Calculated properties

- ordered Zr0.25Ti0.75O2 (space group C222, no. 21), under biaxial strain of +3% in the (010) plane: LDA+U atomic volume 12 A^3/atom
- MgZn2S3 (space group P3m1, no. 156): DFT (PBEsol) atomic volume 20 A^3/atom
- ordered Ge0.5Sn0.5O2 (space group F-43m, no. 216): r2SCAN meta-GGA atomic volume 25 A^3/atom
- LiMg2Pt (space group Fm-3m, no. 225), under biaxial strain of +0.5% in the (001) plane: PET-OMAD-S (machine-learned potential) atomic volume 16 A^3/atom
- WS3 (space group Pm-3m), +2.4% biaxial strain in the (111) plane: r2SCAN meta-GGA atomic volume 26 A^3/atom
- La3YO6 (space group R-3, no. 148), under biaxial strain of -2% in the (0001) plane: MACE-MPA-0 (machine-learned potential) atomic volume 18 A^3/atom
- InAlTe3 (space group Cm, no. 8): PBE+D3(BJ) atomic volume 29 A^3/atom
- B2 TiRu, +2.4% [110] uniaxial strain: r2SCAN meta-GGA atomic volume 15 A^3/atom [measured: unstrained TiRu (Pm-3m): volume = 14.42 Å³/atom (diffraction)]
- InGa2AuSb4 (space group Pmm2): DFT (PBEsol) atomic volume 30 A^3/atom
- Sr2LaNbO6 (space group I4/m, no. 87): revTPSS atomic volume 15 A^3/atom
- PrV4Ir4Al4 (space group I4/mmm, no. 139): DFT (PBE) atomic volume 16 A^3/atom
- hcp Ag (space group P63/mmc): revPBE+D3(BJ) atomic volume 16 A^3/atom [measured: volume = 17.81 Å³/atom (diffraction)]
- GaS (space group R-3m): PET-MAD-S 1.6+D3(BJ) (machine-learned potential) atomic volume 21 A^3/atom [measured: GaS (P63/mmc): volume = 21.57 Å³/atom (diffraction)]
- diamond cubic Si (space group Fd-3m): rSCAN atomic volume 20 A^3/atom [measured: volume = 20.02 Å³/atom (diffraction)]
- AgCu3Ni2Sn2 (space group R3m, no. 160): MACE-MPA-0 (machine-learned potential) atomic volume 15 A^3/atom
- CuGaSTe (space group I2_12_12_1, no. 24), under biaxial strain of -0.8% in the (010) plane: DFT (PBE) atomic volume 23 A^3/atom